Computed values

tetragonal V2As (P4/nmm) | PBEsol | E_form: -0.5 eV per atom
orthorhombic W2IrB2 (Cmmm) | r2SCAN | E_form: -0.3 eV per atom
monoclinic TlInSb2O8 (C2) | r2SCAN+rVV10 | E_form: -1.5 eV per atom
cubic CsI (Fm-3m) | r2SCAN+U | E_form: -1.8 eV per atom [expt.: CsI (Pm-3m): formation enthalpy = -337 kJ/mol (298 K)]
cubic LiAg3TiSe4 (P-43m) | r2SCAN+rVV10 | E_form: -0.7 eV per atom
orthorhombic PtTeCl (Pnma) | HSEsol | E_form: -0.5 eV per atom
cubic VIrSi (F-43m) | r2SCAN | E_form: -0.7 eV per atom
orthorhombic LiMnO2 (Pnma) | r2SCAN+U+rVV10 | E_form: -2.1 eV per atom [expt.: LiMnO2 (Pmmn): formation enthalpy = -839.4 kJ/mol (powder, 300 K)]
Cs2AgAu (Fm-3m) | r2SCAN+rVV10 | E_form: -0.1 eV per atom
tetragonal KNiMnS2 (P4/nmm) | r2SCAN | E_form: -0.9 eV per atom
tetragonal Rb2UO4 (I4/mmm) | PBE | E_form: -2.6 eV per atom [expt.: formation enthalpy = -1922.7 kJ/mol (298.15 K, solution calorimetry)]
K2TiV2O8 (P-3m1) | r2SCAN+rVV10 | E_form: -2.7 eV per atom
cubic GdMg2 (Fd-3m) | r2SCAN+rVV10 | E_form: -0.1 eV per atom
orthorhombic Na2CoCrO4 (Imma) | r2SCAN | E_form: -1.9 eV per atom
CsMgAs (P4/nmm) | r2SCAN | E_form: -0.8 eV per atom
tetragonal Li2BeSe2 (P-4m2) | HSE06 | E_form: -1.0 eV per atom
Cs2Te (Cmcm) | r2SCAN | E_form: -1.2 eV per atom [expt.: Cs2Te (Pnma): formation enthalpy = -363 kJ/mol (at 298.15 K, by solution calorimetry)]
monoclinic (C2H6O)(Br2) (C2/c) | r2SCAN+D4 | E_form: -0.3 eV per atom
NiMn2TiO6 (R3) | r2SCAN+U | E_form: -2.2 eV per atom
tetragonal NbCoPt2 (I4/mmm) | r2SCAN+rVV10 | E_form: -0.6 eV per atom
tetragonal NaMgSi (P4/nmm) | PBE | E_form: 0.0 eV per atom
CoOF (P3m1) | r2SCAN+rVV10 | E_form: -1.6 eV per atom
Mg(HSO4)2·H2O (C2/c) | r2SCAN+rVV10 | E_form: -1.6 eV per atom
trigonal La4O5Se (P-3m1) | PBE | E_form: -3.2 eV per atom